Calculated properties

Task: estimate the PBE+U result for Li2MnP2O7 (space group C2/c, No. 15).
Answer: net magnetization 0.00 μB per atom

Task: estimate the PBEsol result for BiVSe4 (space group P21/m, No. 11) (started as P21) (remark: doubtful).
Answer: b-axis lattice constant 9.899 Å

Q: What does PBE0@PBE give for PbSn5C6 (space group P3m1)?
A: The calculated band gap E_g is 1.75 eV.

Task: estimate the PET-OMat-S (machine-learned potential) result for AgNiAsI (space group R3m, No. 160).
Answer: volume 22.4 Å³/atom

Task: estimate the MACE-MPA-0 (machine-learned potential) result for CaSnO2 (space group R3m).
Answer: elastic tensor component C11 92.54 GPa, elastic tensor component C12 81.05 GPa, elastic tensor component C13 39.31 GPa, elastic tensor component C33 105.7 GPa and elastic tensor component C44 39.36 GPa

Q: What does PBEsol+U give for La2FeAlO6 (space group Fm-3m, No. 225) (at 7.5 GPa)?
A: The net magnetization is 0.50 μB per atom.

Q: What does PET-MAD-S 1.6 (machine-learned potential) give for V4P (space group Pm-3m, No. 221)?
A: The lowest Γ-point phonon frequency excluding acoustic modes (imaginary reported as negative) is -58.42 1/cm.

Task: estimate the HSE06@PBE result for RbZn2BO3H2 (space group R32, No. 155) (on the lattice of RbZn2BO3F2).
Answer: calculated band gap E_g 5.65 eV

Q: What does r²SCAN give for rutile SnO2 (space group P42/mnm, No. 136)?
A: The volume is 12.1 Å³/atom.
Experiment gives it a volume of 11.91 Å³/atom (diffraction).

Task: estimate the GLLB-SC result for ordered Ge1.5Si1.5N4 (space group Imm2, No. 44) (-1% biaxial strain in the (001) plane) (remark: doubtful).
Answer: hole conductivity effective mass (directional harmonic mean) 1.054 m_0

Q: What does GLLB-SC give for SnSi2Ge3 (space group Imm2, No. 44)?
A: The calculated lowest direct bandgap is 0.811 eV.

Task: estimate the PBE result for CaCdAsCl (space group P-6m2, No. 187) (remark: doubtful: so small a gap may close between the k-points).
Answer: calculated band gap E_g 0.09 eV

Q: What does PET-MAD-S 1.6 (machine-learned potential) give for ordered Hg0.2Zn0.8S0.6Se0.4 (space group Cm, No. 8) (-1% biaxial strain in the (0001) plane)?
A: The strain energy E_s is 1.680 meV atom⁻¹ and the direction-averaged in-plane stress σ_ip (positive for tension) is -1.237 GPa.

Q: What does PW91 give for Ru2Rh (space group C2/c, No. 15) (-2.4% uniaxial strain along [001])?
A: The DOS near E_F (about ±0.2 eV) is 0.878 states/eV per atom.

Task: estimate the LDA result for NbWS3Se (space group P3m1, No. 156).
Answer: DOS near E_F (about ±0.2 eV) 0.458 states/eV per atom

Task: estimate the rigid-ion Morse (force field) result for BaZrO3 (space group I4/mcm, No. 140).
Answer: volume 14.8 Å³/atom
When BaZrO3 (Pm-3m) is measured, the volume is 14.73 Å³/atom (diffraction).

Task: estimate the LDA result for YSc6InN8 (space group C2/m).
Answer: formation enthalpy -2.03 eV per atom

Q: What does PBE give for a 2D slab of Bi2Sb4Se6Te3 (+2.4% biaxial strain in its plane)?
A: The average nearest-neighbour interatomic distance is 2.913 Å, the thickness d from the bottommost to the topmost atom is 7.099 Å, the shortest Te–X distance (X in the first shell) is 3.201 Å and the longest Te bond length in the first coordination shell is 3.264 Å.

Task: estimate the rev-vdW-DF2 result for ordered Ba0.5Sr0.5TiO3 (space group Amm2, No. 38) (+0.5% biaxial strain in the (010) plane).
Answer: hole conductivity effective mass (directional harmonic mean) 1.148 m_0

Q: What does PBEsol give for beta-WC?
A: The formation enthalpy is 0.22 eV per atom.
When WC (hexagonal, P-6m2) is measured, the formation enthalpy is -9.1 kcal/mol, or -0.197 eV/atom.

Task: estimate the r²SCAN result for GaAlO3 (space group R3c, No. 161) (remark: doubtful: it includes the strain energy of another functional's geometry).
Answer: formation enthalpy -2.72 eV per atom

Task: estimate the PET-MAD-S 1.6 (machine-learned potential) result for ordered Mg0.5Zn0.5O (space group P3m1, No. 156).
Answer: structural energy difference relative to the Pm form -1.07 meV atom⁻¹

Q: What does LDA give for InScN2 (space group P3m1) (+2% uniaxial strain along [1-100])?
A: The calculated band gap E_g is 1.50 eV.

Q: What does non-SCC DFTB (tight binding) give for stishovite (SiO2) (space group P42/mnm) (+2.25% shear strain between [110] and [001])?
A: The strain energy E_s is 3.330 meV atom⁻¹ and the tangential stress is 6.340 GPa.